| Crystal | Symmetry | Case | experiment | Theory | Remark | Result |
|---|---|---|---|---|---|---|
| Pd4YCaSi2P2 | P4mm | +3% uniaxial strain along [110] | - | HSE12 | - | mean density of states in a window of roughly ±0.2 eV centred on E_F 0.258 states/eV per atom |
| CaSc2In4 | I4/mmm | - | - | PBEsol | - | mean density of states in a window of roughly ±0.2 eV centred on E_F 0.841 states/eV per atom; VRH shear modulus G 33.64 GPa; VRH Young's modulus 84.95 GPa; elastic stiffness c11 106.6 GPa; elastic stiffness c12 44.78 GPa; elastic stiffness c13 39.09 GPa |
| RhOsLa2Si4 | Amm2 | - | - | BLYP | - | mean density of states in a window of roughly ±0.2 eV centred on E_F 0.444 states/eV per atom |
| SnSbSe2 | P21/m | - | - | LDA | - | mean density of states in a window of roughly ±0.2 eV centred on E_F 0.194 states/eV per atom |
| Mg3Sc2Ge | Pm | on the lattice of Sc2Pb3Ge | - | r2SCAN+SOC | - | mean density of states in a window of roughly ±0.2 eV centred on E_F 0.520 states/eV per atom |
| AlCuLuBaO5 | P4mm | - | - | r2SCAN | - | mean density of states in a window of roughly ±0.2 eV centred on E_F 0.079 states/eV per atom |
| CdPd6Sb | P4/mmm | - | - | N12 | - | mean density of states in a window of roughly ±0.2 eV centred on E_F 0.639 states/eV per atom |
| Mn3GeTe4 | I-42m | - | - | PBEsol | not the ground state | mean density of states in a window of roughly ±0.2 eV centred on E_F 0.850 states/eV per atom; near-E_F spin polarization -52.51 %; maximum atom-resolved spin moment 4.184 μ_B |
| FeCuCaGe2 | I-4m2 | - | - | r2SCAN | not the ground state | mean density of states in a window of roughly ±0.2 eV centred on E_F 0.546 states/eV per atom; near-E_F spin polarization -40.18 %; maximum atom-resolved spin moment 2.828 μ_B |
| Ti3Sn | Cmcm | at 4 GPa | - | OFR2 | - | mean density of states in a window of roughly ±0.2 eV centred on E_F 0.910 states/eV per atom |
| rock-salt ZrN | Fm-3m | - | shear modulus 159 GPa (NaCl type), Young's modulus 510 GPa (fcc), C11 471 GPa (295 K, neutron scattering), C12 88 GPa (295 K, neutron scattering) | PBEsol | - | mean density of states in a window of roughly ±0.2 eV centred on E_F 0.327 states/eV per atom; Fermi velocity averaged over the Fermi surface 10.31 10⁵ m/s; VRH shear modulus G 159.6 GPa; VRH Young's modulus 400.0 GPa; elastic stiffness c11 589.2 GPa; elastic stiffness c12 110.4 GPa |
| PtNiTi2 | Pmm2 | at 2 GPa | - | r2SCAN | - | mean density of states in a window of roughly ±0.2 eV centred on E_F 0.977 states/eV per atom; Fermi velocity averaged over the Fermi surface 2.895 10⁵ m/s |